Simulation summary

We ran PBEsol on ZnBeSe2 [P3m1] (uniaxial [0001] strain of -4.5%) and found that its volume is 19.2 Å³/atom. As measured, GeO2 (P42/mnm) has a volume of 9.26 Å³/atom (diffraction). We ran PBEsol+D3 on GeO2 [Pna21] and found that its volume is 13.9 Å³/atom. We ran HSE06 on AgRbBr2 [R-3m] and found that its volume is 32.0 Å³/atom. When AuAgTa3 [I4mm] is calculated with r2SCAN+SOC, the volume is 17.5 Å³/atom. We ran HSE06 on AlRu2Mn [R-3m] and found that its volume is 13.3 Å³/atom. We ran r²SCAN on In2B2PSb3 [P3m1] and found that its volume is 23.8 Å³/atom. When A15 vanadium-gallium is calculated with HSE12s, the volume is 13.2 Å³/atom. We ran PBEsol on ordered Ca2Al0.5Ga1.5O5 [Fmm2] and found that its volume is 12.0 Å³/atom. When Mg2Cu3S4Te [R3m] is calculated with HSE06, the volume is 21.1 Å³/atom. We ran LDA on antiperovskite SnSr3O and found that its volume is 25.5 Å³/atom. In the lab, Rh2CaB2 (Fddd) shows a volume of 14.29 Å³/atom (diffraction). We ran r²SCAN on Rh2CaB2 [Fddd] and found that its volume is 14.4 Å³/atom. When MnTi3Co4 [Im-3m] is calculated with PET-OMat-S (machine-learned potential), the volume is 12.9 Å³/atom.